GGA-PBE run on InGa2AlO6 in Cm, under uniaxial strain of -2% in the [001] direction finished: longest distance from Ga to its first shell of neighbours = 1.900 Å, mean transverse strain = 0.657 %
GW (G0W0 from LDA) run on rock-salt LiBr in Fm-3m finished: calculated smallest direct gap = 7.288 eV; vs experiment: band gap 7.6 eV (NaCl structure)
LDA run on Fe2PtNi in Cmmm, +3% equibiaxial strain in (010) finished: density of states within about 0.2 eV of the Fermi level = 0.706 states/eV per atom, mean Fermi velocity = 3.664 10⁵ m/s, spin polarisation near the Fermi level = -41.11 %, largest spin moment on one atom = 2.625 μB, mean in-plane stress, positive in tension = 9.449 GPa
PW91 run on BaAl2PbO6 in P4/mmm finished: density of states within about 0.2 eV of the Fermi level = 0.704 states/eV per atom
PBE+D2 run on MnTiO2Br2 in Pmm2 finished: magnetic moment = 0.8 μB per atom
GGA-PBE run on hafnium indium carbide MAX phase, +1.5% equibiaxial strain in (0001) finished: calculated band gap = 0.0 eV; vs experiment: unstrained Hf2InC (211 MAX phase, P63/mmc): band gap 0 eV (a metal, no gap)
MACE-MPA-0 (machine-learned potential) run on Ru3Co5 in Pmm2, -3% equibiaxial strain in (010) finished: energy relative to the unstrained cell = 32.14 meV/atom, mean in-plane stress, positive in tension = -14.54 GPa
r²SCAN run on metallic rhodium (Rh) in Fm-3m finished: volume = 14 Å³ per atom; vs experiment: volume 13.75 Å³/atom (diffraction)
GGA-PBE run on In2GaAlAs4 in Pmm2, -1.6% equibiaxial strain in (100) finished: hole mass (harmonic mean over directions) = 0.090 m_e
r²SCAN run on Ga7BP8 in Pm, on the lattice of Ga7BAs8 finished: lowest optical phonon at the zone centre (negative if imaginary) = 91.38 cm⁻¹
PBE+D3(BJ) run on selenium (Se) in P3_121, under uniaxial strain of +2% in the [0001] direction finished: mean transverse strain = -1.114 %
GW (G0W0 from PBE) run on ZrTiCo2As2 in P-4m2 finished: calculated smallest direct gap = 1.881 eV